SmLaFe2Sn4 [Cmcm, no. 63] by PBE -> lattice constant a 4.517 Å, length of lattice vector b 17.37 Å, lattice parameter c 9.697 Å
LaTlSSe [R3m, no. 160] by r2SCAN -> electron effective mass 1.01 m_e
LiBr [Fm-3m, no. 225], lattice parameters set to LiCl values by PBE -> theoretical E_g (direct) 6.106 eV [lab value: unstrained LiBr (NaCl structure, Fm-3m): band gap = 7.95 eV]
YRu2Si2 [I4/mmm, no. 139] by MACE-MPA-0 (machine-learned potential) -> cell volume per atom 17.0 Å³/atom
MgHgS2 [P-4m2], -1.2% biaxial strain in the (001) plane by PBE -> strain energy E_s 1.228 meV per atom, mean in-plane stress (negative in compression) -0.589 GPa
Ag2CuAl [P4/mmm], at 4 GPa by PBEsol -> lattice constant a 3.958 Å, lattice parameter c 3.681 Å, ρ 8.819 g/cm^3, average nearest-neighbor distance 2.703 Å, smallest first-neighbour distance of aluminum 2.703 Å, d_max from Al to its first coordination shell 2.799 Å
Cd2HgTe3 [I-4m2, no. 119] by vdW-DF2 -> theoretical E_g 0.00 eV
Rb2SnCl6 [Fm-3m, no. 225], external pressure of 1 GPa by PBEsol -> electron effective mass 0.43 m_e
Mg2SiGeO6 [R3, no. 146], biaxial ε_∥ = +1%, (0001) plane by rigid-ion Morse (force field) -> strain energy E_s 2.880 meV per atom, mean in-plane stress (negative in compression) 4.733 GPa
Cu4V3SbO8 [C2/m] by PBE+U -> lattice constant a 11.17 Å, length of lattice vector b 6.460 Å, lattice parameter c 6.850 Å, angle between the a and c axes of the conventional cell 123.0 °
Ge3Si [P-6m2], -3% uniaxial strain along [0001] by LDA -> lowest zone-centre optic mode frequency (negative when imaginary) 47.54 cm^-1
GeSi7C8 [Cm, no. 8] by PBEsol -> theoretical E_g 2.04 eV
V6Ni7Si2 [Fd-3m, no. 227] by PBE -> cell volume per atom 12.2 Å³/atom
Si4C3 [R-3m, no. 166] by AM05 -> cell volume per atom 10.9 Å³/atom
La5Si3 [I4/mcm], +2.4% shear strain between [100] and [001] by PET-MAD-S 1.6 (machine-learned potential) -> strain energy E_s 1.427 meV per atom, shear stress τ 0.678 GPa
YAl3O6 [C2/m, no. 12] by HSE06@PBE -> theoretical E_g 6.11 eV
LiMg2Ag [Fm-3m, no. 225], -0.75% axial strain in the [111] direction by r2SCAN -> cell volume per atom 18.1 Å³/atom
SnWSe4 [P-6m2, no. 187] by LDA -> formation enthalpy -0.20 eV atom⁻¹
Sc2InGaS6 [R3, no. 146] by PBEsol (remark: without LO-TO splitting) -> top zone-centre optical mode 342 cm^-1
Pb7C [Amm2, no. 38] by r2SCAN -> theoretical E_g 0.00 eV
Cs2ClBr [P4/mmm], +3% biaxial strain in the (001) plane, other dimensions held by PBEsol -> average nearest-neighbor distance 3.672 Å, smallest first-neighbour distance of chlorine 3.672 Å, d_max from Cl to its first coordination shell 3.672 Å
CoAgCu2 [R3m, no. 160] by EAM (force field) -> bulk modulus K 128 GPa
Al6Te2Se3S [Cm, no. 8] by PET-OMAD-S+D3(BJ) (machine-learned potential) -> formation enthalpy -0.50 eV atom⁻¹
MnB2 [P6/mmm], -0.8% biaxial strain in the (0001) plane by r2SCAN -> theoretical E_g 0.00 eV [lab value: unstrained MnB2 (P6/mmm): band gap = 0 eV (a metal, no gap)]
La2Ag2Ti3O10 [I4/mmm, no. 139], external pressure of 10 GPa by LDA -> lattice constant a 3.746 Å, lattice parameter c 27.03 Å, ρ 6.981 g/cm^3, average nearest-neighbor distance 1.951 Å, smallest first-neighbour distance of oxygen 1.719 Å, d_max from O to its first coordination shell 1.929 Å [lab value: La2Ag2Ti3O10 (I4/mmm) at ambient pressure: a = 3.825, c = 28.884 Å (diffraction)]
La2Au4GaSb [R-3m, no. 166], +2.4% (10-10) biaxial strain, out-of-plane dimension fixed by PBEsol -> strain energy E_s 13.12 meV per atom, mean in-plane stress (negative in compression) 3.706 GPa
ScBN2 [Aem2, no. 39] by rev-vdW-DF2 -> D(E) averaged from about 0.2 eV below to about 0.2 eV above E_F 0.050 states/eV per atom
ZrTiS4 [P-3m1, no. 164] by r2SCAN -> theoretical E_g (direct) 0.563 eV
Ba3SnO4, sheet by PBE (remark: doubtful) -> electron affinity (EA) 2.94 eV
K2Na3NiO4 [Pmn2_1, no. 31] by PBE+U -> cell volume per atom 16.4 Å³/atom
WMnP2Br2 [P-6m2, no. 187] by PBE (remark: doubtful: it includes the strain energy of another functional's geometry) -> formation enthalpy -0.38 eV atom⁻¹
TiSnO4 [Pnc2] by GW (G₀W₀@PBEsol) -> theoretical E_g 4.22 eV